Simulation summary

[MACE-MPA-0 (machine-learned potential)] Sn3PbO8 (space group Pm, monoclinic), +1% biaxial strain in the (001) plane: volume = 13.0 Å³/atom
[optPBE-vdW] AuIn (space group P2_1/m, monoclinic): volume = 22.5 Å³/atom
[PBEsol] TiNb15 (space group Pm-3m, cubic), +1.6% biaxial strain in the (110) plane: calculated band gap = 0.00 eV
[HSE06+BSE] BaMg2P2O8 (space group P-3), -1% biaxial strain in the (0001) plane: binding energy of the lowest direct exciton = 1.182 eV, energy of the lowest bright exciton = 5.560 eV, refractive index at 589 nm with excitons = 1.629
[r²SCAN] Ti3Nb2Ru3 (space group Cmmm, orthorhombic): volume = 15.4 Å³/atom
[r2SCAN+D3(BJ)] C22H18Cl2N2Pd (space group P-1, triclinic), at 4 GPa: lattice constant a = 6.161 Å, lattice constant b = 6.440 Å, lattice constant c = 10.18 Å, density = 2.117 g/cm³, mean distance to the nearest neighbour = 1.193 Å, shortest distance from Pd to its first shell of neighbours = 2.004 Å; vs expt.: C22H18Cl2N2Pd (P-1): a = 6.586, b = 7.314, c = 10.724 Å (single crystal, 200 K, single-crystal X-ray diffraction, on the paper's own axes)
[PBEsol] Ca3Ag3As2Sb (space group P-62m): shear modulus (Hill average) = 39.44 GPa, Young's modulus (Hill average) = 98.95 GPa, elastic constant C11 = 113.2 GPa, elastic constant C12 = 35.43 GPa, elastic constant C13 = 46.99 GPa, elastic constant C33 = 121.5 GPa
[SCAN+rVV10] Cu2CdSiSe4 (space group Ama2) (remark: doubtful: it includes the strain energy of another functional's geometry): energy of formation = -0.29 eV/atom
[MACE-MPA-0+D3(BJ) (machine-learned potential)] BiAgSeTe (space group R-3m, rhombohedral): lowest optical phonon at the zone centre (negative if imaginary) = 25.05 cm⁻¹
[PET-OMAD-S (machine-learned potential)] Hf2Ti2C3O (space group R-3m, rhombohedral), at 15 GPa: elastic constant C44 = 197.4 GPa, Poisson's ratio (Hill average) = 0.245, longitudinal speed of sound in a polycrystal = 7.128 km/s, transverse speed of sound in a polycrystal = 4.145 km/s, elastic Debye temperature = 627.7 K
[PET-OMat-S (machine-learned potential)] Cu4Ge2TeSSe4 (space group Cm, monoclinic), -3% biaxial strain in the (010) plane, other dimensions held: energy relative to the unstrained cell = 18.15 meV/atom, mean in-plane stress, positive in tension = -4.579 GPa
[PET-OMat-S (machine-learned potential)] RhNiSi3Ge (space group Cm, monoclinic): energy relative to the Pm order = 5.015 meV/atom
[r2SCAN+rVV10] Cu2MnHfS4 (space group I-42m), +2% biaxial strain in the (010) plane, other dimensions held: mean electron mass = 1.19 m_e
[PBEsol+DMFT] WCr2PtC (space group P4/mmm, tetragonal), +1% biaxial strain in the (001) plane: largest lasting moment of a d shell in the paramagnet = 0.933 μB, largest instantaneous moment of a d shell = 2.224 μB, mass enhancement of the quasiparticles = 1.795
[PBE0] In4Al2NAs5 (space group P3m1, trigonal), -3% biaxial strain in the (0001) plane, other dimensions held (remark: doubtful: the run may have ended in a false, metastable or unconverged electronic or spin state): calculated band gap = 0.55 eV
[r2SCAN+D3(BJ)] BaVI4 (space group P2/m, monoclinic), spins up-up-down: calculated band gap = 2.05 eV
[optPBE-vdW] zinc diphosphide (ZnP2) (space group R3m, rhombohedral): volume = 16.9 Å³/atom; vs expt.: ZnP2 (P41212): volume 19.99 Å³/atom (diffraction)
[HSE06] Ag3Pd3InSb (space group Imm2, orthorhombic), -2.4% biaxial strain in the (010) plane: density of states within about 0.2 eV of the Fermi level = 0.297 states/eV per atom, energy relative to the unstrained cell = 12.02 meV/atom, mean in-plane stress, positive in tension = -4.841 GPa
[MACE-MPA-0 (machine-learned potential)] Ti6Si2BC (space group C2/m, monoclinic), +1% biaxial strain in the (001) plane: energy relative to the unstrained cell = 2.277 meV/atom, mean in-plane stress, positive in tension = 2.651 GPa
[SevenNet-l3i5 (machine-learned potential)] Hf3Ga2 (space group P4/mbm, tetragonal): energy of formation = -0.48 eV/atom
[SevenNet-l3i5 (machine-learned potential)] VSn3S6Se2 (space group C2, monoclinic): volume = 24.3 Å³/atom
[SevenNet-l3i5 (machine-learned potential)] Ag2AlBO4 (space group I-4, tetragonal) (remark: without LO-TO splitting): top optical phonon = 885 cm-1
[PBEsol+DMFT] Ni3In2Se2 (space group R-3m, rhombohedral): largest lasting moment of a d shell in the paramagnet = 0.073 μB, largest instantaneous moment of a d shell = 0.981 μB, mass enhancement of the quasiparticles = 1.306
[r²SCAN] chalcopyrite cadmium silicon arsenide, -2% uniaxial strain along [001]: hole mass (harmonic mean over directions) = 0.160 m_e, energy relative to the unstrained cell = 1.522 meV/atom, uniaxial stress, positive in tension = -0.940 GPa
[LDA] MnAu2 (space group I4/mmm, tetragonal): density of states within about 0.2 eV of the Fermi level = 0.336 states/eV per atom, mean Fermi velocity = 7.276 10⁵ m/s, spin polarisation near the Fermi level = -5.70 %, largest spin moment on one atom = 3.578 μB; vs expt.: ordered moment 3 μB (CaC2 type, for Mn)
[PBEsol] AgCuBrI (space group P3m1, trigonal): calculated band gap = 0.62 eV
[r²SCAN] Y3Fe2Au (space group P4/mmm, tetragonal): net moment = 0.61 μB/atom
[SevenNet-l3i5 (machine-learned potential)] BaCoZn3 (space group Pm-3m, cubic): lowest optical phonon at the zone centre (negative if imaginary) = -50.68 cm⁻¹
[PET-OMAD-S (machine-learned potential)] MgCdGe (space group F-43m, cubic), +2.25% uniaxial strain along [111], other dimensions held: energy relative to the unstrained cell = 2.850 meV/atom, uniaxial stress, positive in tension = 1.875 GPa
[LDA] PSb2Te4 (space group R-3m, rhombohedral): density of states within about 0.2 eV of the Fermi level = 0.532 states/eV per atom, shear modulus (Hill average) = 13.94 GPa, Young's modulus (Hill average) = 38.40 GPa, elastic constant C11 = 71.57 GPa, elastic constant C12 = 49.99 GPa, elastic constant C13 = 40.71 GPa
[LAK] MgZrCo2 (space group Fm-3m, cubic): density of states within about 0.2 eV of the Fermi level = 0.218 states/eV per atom, mean Fermi velocity = 2.852 10⁵ m/s
[r²SCAN] ScCu5 (space group F-43m, cubic): energy of formation = -0.17 eV/atom